DFT results

Hg6S4SeTe (No. 156) was studied in DFT-r2SCAN (remark: without LO-TO splitting), where its highest zone-center phonon equals 271 cm⁻¹.
Cd3SSeTe (No. 8) was studied in SevenNet-0 (machine-learned potential) (remark: without LO-TO splitting), where its highest zone-center phonon equals 230 cm⁻¹.
T′-phase La2CuO4 ((100) biaxial strain, ε∥ = -2.25%, ε⊥ = 0) was studied in DFT-r2SCAN (remark: without LO-TO splitting), where its highest zone-center phonon equals 514 cm⁻¹. Experiment gives unstrained La2CuO4 (Cmce) a highest zone-centre phonon of 684 cm⁻¹ (10 K, infrared reflectance with Kramers-Kronig analysis).
Ra2ZnWO6 (No. 225) was studied in DFT-PBEsol (remark: without LO-TO splitting), where its highest zone-center phonon equals 776 cm⁻¹.